First-principles data

| Formula | Symmetry | Case | Method | Remark | Result | observed |
|---|---|---|---|---|---|---|
| PtNiGeSi | Pm | - | PET-OMat-S (machine-learned potential) | - | bulk modulus B 151 GPa | - |
| W2SSe3 | P-3m1 | - | GFN1-xTB (tight binding) | - | mean atomic volume 18.3 Å3/atom | - |
| BN | P-6m2 | - | LDA | - | heat of formation -1.51 eV/atom | BN (hexagonal, P63/mmc): formation enthalpy -60.2 kcal/mol (298 K, fluorine combustion calorimetry) |
| monoclinic SnSi5Ge6 | C2, monoclinic | - | PBEsol | - | lowest zone-center optical phonon frequency (negative if imaginary) 71.78 cm⁻¹ | - |
| orthorhombic tungsten hemicarbide | Pbcn, orthorhombic | -0.8% uniaxial deformation along [001] | PET-OMat-S (machine-learned potential) | without LO-TO splitting | highest-frequency Γ mode without LO–TO splitting 715 cm⁻¹ | - |
| orthorhombic Fe5Ni | Cmmm, orthorhombic | - | PBEsol | - | mean atomic volume 10.8 Å3/atom | - |
| rhombohedral ordered In0.5Al1.5O3 | R3, rhombohedral | - | GW (G0W0@PBEsol) | - | calculated band gap 5.55 eV | - |
| rhombohedral Ga2AlInO6 | R3, rhombohedral | - | PBEsol | doubtful | reciprocal of the direction-averaged inverse hole effective mass 1.504 m_e | - |
| rhombohedral Li2BiNbO6 | R-3, rhombohedral | in the Li2TaNbO6 lattice | PBEsol | - | calculated Eg^dir 2.006 eV | - |
| trigonal GeBi2Sb2Se7 | P3m1, trigonal | - | LDA (VWN) | doubtful: the gap is so narrow that the bands may be crossed or inverted | calculated Eg^dir 0.034 eV | - |
| rhombohedral BaFe2TiO6 | R3, rhombohedral | - | PET-OMat-S (machine-learned potential) | - | lowest zone-center optical phonon frequency (negative if imaginary) 116.4 cm⁻¹ | - |
| rhombohedral KLiBi2O6 | R32, rhombohedral | in the KLiNb2O6 lattice | HSE06@PBE | - | calculated Eg^dir 1.500 eV | - |
| tetragonal InGaPAs | P-4m2, tetragonal | - | PBE | without LO-TO splitting | highest-frequency Γ mode without LO–TO splitting 330 cm⁻¹ | - |
| monoclinic Ba2Al4AsP3 | P21, monoclinic | -0.5% uniaxial deformation along [100] | PBE | - | longest As bond length in the first coordination shell 2.567 angstrom; average lateral strain 0.180 % | - |
| VMo2S6 | - | isolated sheet, in the VSn2S6 lattice | PBE | - | net magnetization 0.11 Bohr magnetons per atom | - |
| beta-Zr2N2S | - | - | r2SCAN | - | conduction-band effective mass 0.43 m_e | - |
| In2NP | P-6m2 | - | LDA | - | ⟨vF⟩ 2.318 10⁵ m/s | - |
| cubic NaLiTi4O8 | F-43m, cubic | - | PBE | - | DOS within ~0.4 eV of EF 0.352 states/eV per atom | - |
| tetragonal Li2PbSn | P4/mmm, tetragonal | +3% uniaxial deformation along [110] | MACE-MPA-0 (machine-learned potential) | - | strain energy 1.279 meV/atom; uniaxial stress (+ tensile, − compressive) 0.582 GPa | - |
| hexagonal TiTaC2 | P-6m2, hexagonal | - | PBE | - | calculated band gap 0.00 eV | - |
| alpha-zirconium nitride iodide | Pmmn, orthorhombic | - | PBE0@PBE | - | calculated band gap 3.12 eV | - |
| trigonal ordered Ge0.75Si0.25 | P3m1, trigonal | +2.4% uniaxial deformation along [1-100] | PBEsol | - | strain energy 4.896 meV/atom; uniaxial stress (+ tensile, − compressive) 3.113 GPa | - |
| Au2Ga | I4/mmm | - | rev-vdW-DF2 | - | mean atomic volume 17.3 Å3/atom | Au2Ga (Cmc21): volume 16.81 Å³/atom (diffraction) |
| SrTi2ZrO6 | P4/mmm | - | SevenNet-l3i5 (machine-learned potential) | - | heat of formation -2.77 eV/atom | - |